Simulation summary

Compound, Symmetry, System, Functional, Result, expt.
tetragonal Ge2 W1, I4/mmm, -, PBEsol, ΔH_f 0.0 eV per atom, -
cubic Cd1 Cu7, Fm3̄m, pressurized to 20 GPa, LDA, electronic density of states near the Fermi level (within about 0.2 eV) 0.280 states/eV per atom, -
hexagonal Co2 Nb1, P6₃/mmc, -, MS0, electronic density of states near the Fermi level (within about 0.4 eV) 1.000 states/eV per atom; spin polarisation near the Fermi level 13.40 %; maximum local spin moment 1.411 μ_B, -
tetragonal Co1 Ga5 U1, P4/mmm, -, PBEsol, V/N 16 Å^3/atom, volume = 17.24 Å³/atom (diffraction)
monoclinic La4 P1 Sn1 Te2, P2/m, -, r2SCAN+SOC, ΔH_f -1.7 eV per atom, -
rhombohedral Co1 Hf2 Mn3, R3̄m, -, r²SCAN, electronic density of states near the Fermi level (within about 0.2 eV) 0.614 states/eV per atom; spin polarisation near the Fermi level 36.06 %; maximum local spin moment 2.429 μ_B, -
rhombohedral Al1 B2 In2 N5, R3m, -, PBEsol, V/N 10 Å^3/atom, -
tetragonal Co1 Cu4 Pt5, P4/mmm, -, PBEsol+DMFT, largest lasting magnetic moment of any d shell in the paramagnetic regime 1.653 μ_B; max. instantaneous d moment 1.914 μ_B, -
tetragonal Hf2 Pb1 V1, P4/mmm, -, PBEsol, electronic density of states near the Fermi level (within about 0.2 eV) 0.832 states/eV per atom; Fermi velocity averaged over the Fermi surface 3.118 10⁵ m/s, -
SrCaMg2Ag4, Pmm2, +1.2% biaxial strain in the (010) plane, HSE06, electronic density of states near the Fermi level (within about 0.2 eV) 0.399 states/eV per atom, -
Mg2Al6N, Fm-3m, -, PET-MAD-S 1.6 (machine-learned potential), ΔH_f 0.1 eV per atom, -
ZrPdSi, Pnma, "+4.5% biaxial strain in the (001) plane, other dimensions held", HISS, calculated VBM–CBM gap 0.0 eV, -